GGA-PBE gives YBi2O4Cl (space group P4/mmm, No. 123) (+2.25% uniaxial strain along [001]) (remark: without LO-TO splitting) a highest optical phonon frequency at Γ of 519 cm^-1.
PBE+U gives SrFePO5 (space group C2, No. 5) a length of lattice vector a of 12.55 Å, a cell length b of 7.272 Å, a c lattice constant of 7.398 Å and a β (conventional cell) of 90.30 deg.
MACE-MPA-0 (machine-learned potential) predicts that In2AlGaSe6 (space group R3, No. 146) (remark: without LO-TO splitting) has a highest optical phonon frequency at Γ of 241 cm^-1.
LAK gives VN (space group Fm-3m, No. 225) (at 9 GPa) (remark: without LO-TO splitting) a highest optical phonon frequency at Γ of 362 cm^-1.
GGA-PBEsol predicts that Ga5As4Sb (space group Cm) (+3% uniaxial strain along [010]) has a length of lattice vector a of 13.44 Å, a cell length b of 4.195 Å, a c lattice constant of 9.907 Å, a mass per unit volume of 5.301 g/cm^3, a nearest-neighbor distance averaged over all atoms of 2.470 Å and a shortest bond length from Sb to its first coordination sphere of 2.609 Å.
GGA-PBEsol gives Ag4SrCS (space group P-6m2, No. 187) a volume of 20.3 Å³/atom.
r2SCAN meta-GGA predicts that Pb2ScNbO6 (space group P4/mmm, No. 123) has a mass per unit volume of 7.982 g/cm^3, a nearest-neighbor distance averaged over all atoms of 2.145 Å, a length of lattice vector a of 4.062 Å, a c lattice constant of 8.172 Å and a mean distance d_avg of the 12 nearest atoms from the Pb site of 2.887 Å.
PET-OMat-S (machine-learned potential) predicts that Co9Ag2Cu (space group Pm) (+3% shear strain between [100] and [010]) has a strain energy of 2.162 meV/atom and a shear stress of 1.900 GPa.
Tersoff (force field) predicts that SiGe (space group Pmma, No. 51) (+1% biaxial strain in the (001) plane) has a strain energy of 1.973 meV/atom and a mean in-plane stress σ_∥ (positive = tensile) of 1.472 GPa.
DFT-LDA predicts that YAlO3 (space group R32, No. 155) (remark: without LO-TO splitting) has a highest optical phonon frequency at Γ of 719 cm^-1.
GGA-PBEsol gives AlAs (space group Fm-3m) (on the lattice of AlP) a nearest-neighbor distance averaged over all atoms of 2.517 Å and a mean distance d_avg of the 6 nearest atoms from the As site of 2.517 Å.
GGA-PBE predicts that B1 NbC (-0.8% biaxial strain in the (001) plane) has a mass per unit volume of 7.837 g/cm^3, a nearest-neighbor distance averaged over all atoms of 2.223 Å, a shortest bond length from Nb to its first coordination sphere of 2.223 Å, a longest Nb bond length in the first coordination shell of 2.248 Å and a (001) out-of-plane strain of 0.305 %. When unstrained NbC (fcc, Fm-3m) is measured, the density is 7.8 g/cm³ (pyrolytic deposit).
revPBE gives Ga6P5As (space group P-4m2, No. 115) a calculated energy gap of 1.59 eV.
DFT-LDA gives TiTa (space group Cmmm, No. 65) (+1% biaxial strain in the (010) plane, other dimensions held) (remark: doubtful: it includes the strain energy of another functional's geometry) a strain energy of 25.35 meV/atom.
GGA-PBE gives CaTi2O4 (space group Cmcm) (+0.8% uniaxial strain along [010]) a volume of 10.9 Å³/atom. When unstrained CaTi2O4 (Cmcm) is measured, the volume is 10.87 Å³/atom (diffraction).
r2SCAN meta-GGA predicts that a sheet of PbCl2 has an electron affinity (EA) of 4.12 eV.
PBEsol+D3 predicts that Cd7HgTe8 (space group Cm, No. 8) (remark: doubtful: it includes the strain energy of another functional's geometry) has a formation enthalpy of -0.24 eV atom⁻¹.
rigid-ion Morse (force field) predicts that SrTiO3 (space group R3m) (remark: doubtful) has a volume of 12.1 Å³/atom. Measurements on SrTiO3 (Pm-3m) find a volume of 11.91 Å³/atom (diffraction).
GGA-PBE predicts that TiMo6Al (space group Pm-3) has a density of states within about 0.2 eV of the Fermi energy of 0.718 states/eV per atom.
GGA-PBEsol predicts that LaFeGa2O6 (space group I-42m, No. 121) has a volume of 10.8 Å³/atom.
r2SCAN meta-GGA gives Ga4P3Sb (space group Amm2, No. 38) a volume of 22.3 Å³/atom.
PBEsol+U predicts that rutile NiF2 (space group P42/mnm, No. 136) has a frequency of the lowest Γ-point optical mode (negative values denote imaginary frequencies) of 64.50 cm^-1.
HSEsol gives NaYbS2 (space group R-3m, No. 166) (on the lattice of NaYbSe2) (remark: 4f levels left out) a calculated direct band gap of 4.309 eV.
MACE-MPA-0+D3(BJ) (machine-learned potential) gives ZrHfO4 (space group P21/c, No. 14) a volume of 12.9 Å³/atom.
r2SCAN meta-GGA gives Ti2NbGe6 (space group C222) (-2% biaxial strain in the (010) plane) a longest Ge bond length in the first coordination shell of 2.882 Å and a (010) out-of-plane strain of 0.889 %.
r2SCAN meta-GGA gives rock-salt NaF (space group Fm-3m, No. 225) a volume of 12.0 Å³/atom. Experimentally, it has a volume of 12.44 Å³/atom (303 K, diffraction).
PET-OMat-S (machine-learned potential) predicts that PdPt3Ge4 (space group Pm, No. 6) (remark: without LO-TO splitting) has a highest optical phonon frequency at Γ of 237 cm^-1.
GFN1-xTB (tight binding) predicts that PbSi3C4 (space group P3m1, No. 156) has an electron effective mass m* of 0.54 m₀.
GW (G0W0@PBE) predicts that FeTeSe (space group Pmn21, No. 31) has a calculated direct band gap of 0.787 eV.
WC gives AlBN2 (space group P3m1, No. 156) a volume of 8.2 Å³/atom.
PET-OMAD-S+D3(BJ) (machine-learned potential) predicts that Al4N3F3 (space group C2, No. 5) (-2% biaxial strain in the (001) plane) has a volume of 9.3 Å³/atom.
GGA-PBE gives covellite CuS (space group P63/mmc, No. 194) a length of lattice vector a of 3.809 Å, a c lattice constant of 16.50 Å, a mass per unit volume of 4.596 g/cm^3, a nearest-neighbor distance averaged over all atoms of 2.207 Å, a shortest bond length from S to its first coordination sphere of 2.111 Å and a longest S bond length in the first coordination shell of 2.360 Å. As measured, it has a = 3.8, c = 16.43 Å and a density of 4.68 g/cm³ (hexagonal, 293 K).